When YOI (P4/nmm) is calculated with DD-r²SCANH with spin-orbit coupling, the DD-r²SCANH direct–fundamental gap difference E_g,dir − E_g is 0.22 eV. We ran r²SCAN on C15 LuFe₂ (#227) and found that its maximum on-site magnetic moment is 2.51 Bohr magnetons, its J_s is 0.92 T, its spin polarization ratio at the Fermi energy (absolute value) is 74 % and its energy by which FM order is favored over the best competing order is 82 meV per magnetic atom. In the lab, it shows an ordered moment of 1.69 μB (polycrystal, for Fe, 4.2 K, 57Fe spin-echo NMR) and a net moment of 0.967 μB/atom. We ran HSE on Bi1 O8 Sm1 V2 (#214) (remark: 4f levels left out) and found that its calculated direct gap E_g^dir is 4.12 eV. We ran r²SCAN with the coupling to phonons on Ga2 Li3 (#166) and found that its electronic specific heat coefficient γ calculated with r2SCAN is 2.86 mJ/(mol K²). We ran r²SCAN, Reuss's bound at 300 K on CaFe2O4-type BaHo₂O₄ and found that its Reuss bulk modulus K_R at 300 K (r2SCAN) is 124.7 GPa. When SiSeS (Pna21) is calculated with r²SCAN+rVV10, the bulk modulus K is 30 GPa. We ran HSE on Au1 O2 Sc1 (#166) and found that its volume is 14 Å³/atom. When NaAsF₆ (sodium hexafluoroarsenate(V)) (#201) is calculated with r²SCAN+rVV10, the low-frequency dielectric constant is 3. We ran r²SCAN on BaThO3 (Imma) (remark: without LO-TO splitting) and found that its ω_max(Γ) is 692 cm^-1. We ran r²SCAN on Ag1 Hg4 (#229) and found that its volume is 27 Å³/atom. When Nb1 O6 Sb1 Ti1 (#14) is calculated with an independent-particle absorption spectrum (r²SCAN, shifted to HSE06's gap), the double refraction for 589 nm light is 0.129, the refractive index at 589 nm is 2.46 and the calculated blueshift of the optical absorption onset from the electronic band gap is 0.22 eV. We ran r²SCAN on alpha-gallium germanium telluride (temperature: 600, doping: 20) and found that its n-type conductivity mass at 600 K and a doping level of 10²⁰ cm⁻³ is 0.25 m0, its N_v*K* for electrons (n = 10²⁰ cm⁻³, T = 600 K) is 7.1, its n-type PF_max (best axis, 600 K, τ = 10 fs) is 45.6 μW/(cm K²), its p-type conductivity mass at 600 K and a doping level of 10²⁰ cm⁻³ is 0.34 m0, its Fermi surface complexity factor at 600 K for a hole concentration of 10²⁰ cm⁻³ is 1.1 and its maximum p-type power factor along the best axis at 600 K (τ = 10 fs) is 15.8 μW/(cm K²).